Simulation summary

We ran HISS on a (100)-oriented surface of AgNbSe3 (Cmcm) (3.5 Å film) and found that its calculated minimum direct band gap is 1.697 eV.
When a (11-20)-oriented surface of HgSTe3Zn3 (P3m1) (6.4 Å film) is calculated with HSE12s, the calculated minimum direct band gap is 2.482 eV.
When a (100)-oriented surface of Al3In2P5 (C2) (8.9 Å film) is calculated with HSE06, the calculated minimum direct band gap is 1.731 eV.
We ran r2SCAN+rVV10 on a (100)-oriented surface of O3SrTc (C2/m) (12.2 Å film) and found that its calculated minimum direct band gap is 0.643 eV.
When CdMgSSe (Pmc2_1) is calculated with r²SCAN, the calculated minimum direct band gap is 2.379 eV.
When Cu2STe2Zr (C2/m) is calculated with HSEsol, the calculated minimum direct band gap is 1.084 eV and the orientationally averaged effective hole mass (harmonic average) is 0.337 m_0.
When a (010)-oriented surface of BaMgSi (Pnma) (7.1 Å film) is calculated with r²SCAN, the calculated minimum direct band gap is 0.460 eV.
We ran HSE06 on a (11-20)-oriented surface of CdS (R3m) (10.3 Å film) and found that its calculated minimum direct band gap is 2.645 eV. Measurements on bulk CdS (P63mc) find a band gap of 2.58 eV (at 1.3 K).
When a (100)-oriented surface of AgLiO4S (I-4) (10.1 Å film) is calculated with r²SCAN, the calculated minimum direct band gap is 3.324 eV.
When a freestanding sheet of Mo4S8Se2Ti (Cm) (1 layer) is calculated with r²SCAN (remark: doubtful: the gap is so narrow that the bands may be crossed or inverted), the calculated minimum direct band gap is 0.174 eV.
When Mg3SeTe2 (Cc) is calculated with HSEsol, the calculated minimum direct band gap is 3.020 eV.
When Ag2BaHfSe4 (I222) is calculated with HSE06, the calculated minimum direct band gap is 2.028 eV.